formula & symmetry & system & theory & remark & result & measured \\
\hline
Y6In3PN2 & C2/m & - & rev-vdW-DF2 & - & DOS within ~0.4 eV of EF 0.486 states/eV per atom & - \\
TiAl2Si & I-4m2 & - & MACE-MPA-0 (machine-learned potential) & - & E_f -0.4 eV/atom & - \\
K2GeSnBi2 & P3m1, no. 156 & - & r2SCAN & - & G_VRH 14.21 GPa; E_Hill 35.41 GPa; single-crystal elastic constant C11 47.97 GPa; single-crystal elastic constant C12 16.37 GPa; single-crystal elastic constant C13 12.76 GPa; single-crystal elastic constant C33 33.64 GPa & - \\
Ti2CO & P-3m1, no. 164 & - & HSE06 & - & DOS within ~0.4 eV of EF 0.389 states/eV per atom & - \\
2H-YCuO2 & P6_3/mmc, no. 194 & - & HSE06+BSE & - & Eb (lowest direct exciton) 1.008 eV; first bright exciton energy EX 3.498 eV; absorption edge at α = 10 μm⁻¹ 3.284 eV; reflectance R at λ = 589 nm 15.93 %; real part of the complex refractive index at 589 nm 2.328 & - \\
Ba2PdH4 & I4/mmm & - & HSE06 & - & atomic volume 18 A^3/atom & - \\
Ca2LaLu & P4mm, no. 99 & - & PET-OMat-S (machine-learned potential) & - & G_VRH 11.93 GPa; E_Hill 30.47 GPa; single-crystal elastic constant C11 43.20 GPa; single-crystal elastic constant C12 8.06 GPa; single-crystal elastic constant C13 18.48 GPa; single-crystal elastic constant C33 29.22 GPa & - \\
SrGe2 & R-3m & - & optPBE-vdW & - & atomic volume 27 A^3/atom & SrGe2 (P-3m1): volume 25.11 Å³/atom (diffraction) \\
Zn2SnGeN4 & I-4, no. 82 & - & r2SCAN & - & a-axis length 4.647 angstrom; lattice parameter c 9.166 angstrom; density 6.346 g/cm³; average nearest-neighbor distance ⟨dNN⟩ 1.938 angstrom & - \\
CaLaZnSbO6 & Cm & - & SevenNet-0+D3(BJ) (machine-learned potential) & - & atomic volume 13 A^3/atom & - \\
NaBO2 & Cmc21 & - & r2SCAN & without LO-TO splitting & highest optical phonon frequency at Γ 1466 cm^-1 & - \\
CuScCl4 & I-4, no. 82 & in the CuInCl4 lattice & r2SCAN & without LO-TO splitting & highest optical phonon frequency at Γ 368 cm^-1 & - \\